DFT results

With r2SCAN, we obtain for orthorhombic GeS in Pnma, orthorhombic a cohesive energy of 3.67 eV per atom. As measured, it has a cohesive energy of 715 kJ/mol (heats of formation).
With PBEsol, we obtain for chalcopyrite CuGaSe2 a volume of 21.5 Å³ per atom. As measured, it has a volume of 21.76 Å³/atom (293 K, diffraction).